Simulation summary

1. tetragonal MgAg₂SiO₄ in #82, at a pressure of 4 GPa: WC (remark: doubtful) hole mass (harmonic mean over directions) 2.323 m_e
2. PbZrO3 in P4mm, on the lattice of PbSnO3: DFT (LDA) electron effective mass 0.30 m_e
3. Rh5Al3 in Cmmm, +2% biaxial strain in the (010) plane, other dimensions held: DFT-HSE06 density of states within about 0.2 eV of the Fermi level 0.339 states/eV per atom, energy relative to the unstrained cell 16.61 meV/atom, mean in-plane stress, positive in tension 9.388 GPa
4. monoclinic Pb₃Rb₂Te₅ in #12, same cell size and shape as Rb₂Ge₃Te₅: DFT-r2SCAN bulk modulus 28 GPa
5. trigonal Mn₂GeBr₆ in #163: DFT-r2SCAN calculated band gap 2.9 eV
6. rhombohedral AlGdH₆ in #166, same cell size and shape as PrAlH₆: TASK largest spin moment on one atom 6.758 μB
7. orthorhombic ordered PbSe₀.₅S₁.₅ in #26: DFT-PBEsol volume 24 Å³/atom
8. Cu2ZnGeS4 in Ama2: DFT-HSE06 onset of strong absorption (10 per μm) 2.833 eV, reflectance at 589 nm 21.23 %, refractive index at 589 nm 2.705, extinction coefficient at 589 nm 0.095, refractive index at 193 nm 2.549, extinction coefficient at 193 nm 1.309 [experiment: Cu2ZnGeS4 (I-4): refractive index 2.65 (at 886 nm, variable-angle spectroscopic ellipsometry)]
9. 8H-SiC, -0.8% biaxial strain parallel to (112̄0): DFT-HSE06 volume 10 Å³/atom [experiment: unstrained SiC (8-layer polytype, P63mc): volume 10.34 Å³/atom (diffraction)]
10. tetragonal Mo₃Ti₅ in #123: r2SCAN+rVV10 density of states within about 0.4 eV of the Fermi level 1.410 states/eV per atom
11. monoclinic V₂Ti₃N₄ in #12, at a pressure of 8 GPa: DFT-HSE06 calculated band gap 0.0 eV
12. CuSbF6 in P-3m1: PBEsol+DMFT largest lasting moment of a d shell in the paramagnet 1.851 μB, largest instantaneous moment of a d shell 1.887 μB
13. cubic OsCaSrH₆ in #216: MGGAC (remark: doubtful) hole mass (harmonic mean over directions) 7.093 m_e
14. tetragonal GaAl₂P₂As in #107: WC density of states within about 0.2 eV of the Fermi level 0.432 states/eV per atom
15. tetragonal ZnRhMg₅ in #123: DFT-HSE06 calculated band gap 0.0 eV
16. Rb2SBr4 in I4/mmm: DFT (LDA) calculated band gap 1.8 eV